First-principles data

Q: What does PET-OMAD-S (machine-learned potential) give for zinc-blende gallium mononitride(110) (#216) (9.7 Å thick film)?
A: The surface energy σ is 1.89 J/m².

Q: What does r²SCAN+D3(BJ) give for a neutral Ga-on-Te antisite (next to 3 Ga) in InGa3Te2Se2 (P3m1) (32-atom cell) (remark: doubtful: the moment doesn't fit the electron count, so bands are partly filled on this k-mesh)?
A: The net spin magnetic moment per cell is 0.582 μ_B and the maximum atom-resolved spin moment is 0.073 μ_B.

Q: What does EAM (force field) give for TaWMo₂ (#10)?
A: The Hill-averaged shear modulus G_H is 115.2 GPa, the Hill-averaged Young's modulus is 301.1 GPa and the polycrystalline Poisson's ratio ν (Hill average) is 0.308.

Q: What does LDA give for ordered CdSe₀.₅Te₀.₅(112̄0) (#156) (11.0 Å thick film)?
A: The CBM depth below vacuum is 4.40 eV.

Q: What does HSE give for Tl₂VCS(112̄0) (#187) (6.9 Å thick film)?
A: The maximum atom-resolved spin moment is 1.181 μ_B.

Task: estimate the GGA-PBE result for antifluorite dilithium selenide.
Answer: calculated band gap 2.97 eV

Q: What does SevenNet-0 (machine-learned potential) give for KNa2CoF6 (Fm-3m) (remark: doubtful: the cell and its end members may not have kept one structure)?
A: The enthalpy of mixing ΔH_mix from the Fm3̄m end members K₃CoF₆ and Na₃CoF₆ is 110.0 meV/atom.

Task: estimate the vdW-DF result for a Ge-for-B substitution (GeB) in alpha-lithium boronitride (site fraction 1/4) (remark: doubtful).
Answer: net spin magnetic moment per cell 0.406 μ_B and maximum atom-resolved spin moment 0.106 μ_B

Task: estimate the HSE03 result for a sheet of CdCl2-type CoCl2 (R-3m) (3 layers).
Answer: CBM depth below vacuum 4.21 eV

Q: What does r²SCAN give for ilmenite-type MnCoO₃ (remark: not the ground state)?
A: The total magnetic moment per atom is 1.20 μB/atom.
In experiments on MnCoO3 (R-3), the saturation moment per atom is 0.144 μB (ilmenite, extrapolated to 0 K and infinite field).

Task: estimate the GGA-PBEsol result for In2Ga3AsN4 (P1).
Answer: density ρ 6.420 g cm⁻³, mean NN distance 2.049 Å, cell length a 4.966 Å, cell length b 5.934 Å, c-axis lattice parameter 5.982 Å and average distance from As to its 4 nearest neighbors 2.408 Å

Q: What does r²SCAN+rVV10 give for a neutral Pb-on-Sb antisite (PbSb) in PbSb₂O₃S₃ (#8) (periodic cell with 27 atoms)?
A: The calculated maximum gap around the Fermi energy is 1.632 eV and the calculated HOMO-LUMO energy gap ΔE_HL is 0.000 eV.

Q: What does GGA-PBE give for Ti₃CoPd₂Ge₃(010) (#38) (11.5 Å thick film)?
A: The work function φ is 3.89 eV.

Task: estimate the LDA result for a neutral V vacancy in VMoN2 (P-6m2) (32-atom cell).
Answer: near-Fermi-level density of states (DOS, window half-width ≈ 0.4 eV) 0.478 states/eV per atom

Task: estimate the HSE result for ordered Ga₀.₅Al₀.₅As₀.₅Sb₀.₅ (#156).
Answer: calculated direct band gap 1.090 eV

Task: estimate the GGA-PBE result for a neutral Ga-site vacancy (VGa) in ScZnGaO₄ (#160) (28-atom simulation cell, with respect to the elemental phases) (remark: doubtful: it includes the strain energy of another functional's geometry).
Answer: formation energy E_f 7.92 eV

Q: What does HSE06@PBE give for ordered Mg₀.₂₅Zn₀.₇₅O(010) (#8) (4.9 Å thick film)?
A: The calculated band gap is 3.56 eV.
As measured, Mg0.25Zn0.75O (alloy, wurtzite, P63mc) has a band gap of 3.8 eV (film, 300 K, optical absorption).

Q: What does LDA give for YSn3 (Pm-3m)?
A: The cell volume per atom is 24.3 Å³ per atom.

Q: What does GGA-PBE give for monoclinic cobalt monogermanide(110) (#12) (7.1 Å thick film)?
A: The mean NN distance is 2.355 Å, the film thickness measured between the outermost atomic centers is 6.525 Å and the shortest interatomic contact is 2.333 Å.

Task: estimate the GGA-PBEsol result for MgPbTi2O6 (I4mm).
Answer: density ρ 5.490 g cm⁻³, mean NN distance 1.929 Å, cell length a 5.334 Å, c-axis lattice parameter 8.999 Å, average distance from Pb to its 8 nearest neighbors 2.618 Å and average distance from Mg to its 8 nearest neighbors 2.511 Å

Task: estimate the GGA-PBEsol result for Tl substituting for Sn (site 2 of 5) in Sn5Ge2Si3 (R3m) (20% Tl).
Answer: cell length a 3.879 Å, c-axis lattice parameter 61.55 Å, avg. dopant–NN distance (4 neighbors) 3.008 Å and change in average atomic volume -2.629 %

Q: What does PBE+D3(BJ) give for InBP₂ (#160) (remark: doubtful: it includes the strain energy of another functional's geometry)?
A: The formation energy from the elements is 0.16 eV atom⁻¹.

Task: estimate the r²SCAN+D3(BJ) result for a sheet of CdI2-type MgBr2 (P-3m1) (1 layer) (remark: doubtful: it includes the strain energy of another functional's geometry).
Answer: formation energy from the elements -1.86 eV atom⁻¹

Task: estimate the HSE result for a P-for-As substitution (PAs) (site 2 of 3) in Ga₂Al₂As₃Bi (#6) (site fraction 1/12) (remark: doubtful: the step to a band edge, which was taken from another method's bands, may not hold here).
Answer: calculated HOMO-LUMO energy gap ΔE_HL 0.000 eV

Task: estimate the HSE06@PBE result for a (010)-oriented surface of hafnium(IV) silicate (HfSiO₄) (#65) (13.1 Å thick film).
Answer: VBM depth below vacuum 8.50 eV

Task: estimate the PW91 result for the (110) surface of BN (F-43m) (5.1 Å film).
Answer: CBM depth below vacuum 3.94 eV
In the lab, BN (cubic, F-43m) shows an electron affinity of -0.3 eV.

Q: What does GGA-PBE give for YTeF(100) (#129) (6.1 Å thick film)?
A: The surface energy σ is 0.55 J/m².

Task: estimate the GGA-PBE result for a neutral N vacancy (next to 2 Al and 4 Sc) in Sc4AlN5 (C2/m) (30-atom cell).
Answer: average outward relaxation of the first-neighbor shell around the defect 0.080 Å and maximum host-atom displacement Δr_max 0.120 Å

Q: What does GGA-PBE give for a (100)-oriented film of TiGa₃ (thickness ~8 Å, Ge replacing the outermost Ga atoms)?
A: The work function φ is 4.25 eV.

Task: estimate the GGA-PBE result for IrCo₂Ni(100) (#11) (5.1 Å thick film).
Answer: mean NN distance 2.415 Å, film thickness measured between the outermost atomic centers 3.727 Å and shortest interatomic contact 2.367 Å

Q: What does GGA-PBEsol give for R8 germanium(112̄0) (#148) (H-terminated 12.5 Å slab)?
A: The VBM depth below vacuum is 4.30 eV.

Task: estimate the r²SCAN result for a Br-for-S substitution (BrS) in strontium disulfide (SrS₂) (#140) (site fraction 1/16).
Answer: cell length a 6.187 Å, c-axis lattice parameter 7.688 Å, mean distance between the dopant and the closest atom 2.778 Å and change in average atomic volume 1.997 %